* GaAl₃Zn₄Ca₂ in C222: PET-OMAD-S (machine-learned potential) bulk modulus 63 GPa
* Ga₃InTe₂S₂ in P3m1, at 1.5 GPa: r2SCAN+D3(BJ) lowest zone-centre optic mode frequency (negative when imaginary) 25.18 1/cm
* Ta₂TiSi₂ in P4/mbm: PBEsol calculated band gap 0.0 eV
* Sc3ZnGa3Ge2 in P-62m: HSE06 (remark: doubtful: it includes the strain energy of another functional's geometry) formation energy from the elements -0.6 eV/atom
* Pd4Au4Ge in I4/mmm: PBEsol bulk modulus 175 GPa
* C-type lutetium pyrosilicate, -1.5% (100) biaxial strain: PBEsol average volume per atom 12 Å³ per atom; vs expt.: unstrained Lu2Si2O7 (C2/m): volume 12.51 Å³/atom (293 K, diffraction)
* Ca2AuN in R3m: WC (remark: doubtful: it includes the strain energy of another functional's geometry) formation energy from the elements -0.8 eV/atom
* AlBiO₂S in P4mm: r2SCAN+D3(BJ) (remark: without LO-TO splitting) highest phonon wavenumber at q = 0 (without LO–TO splitting) 586 1/cm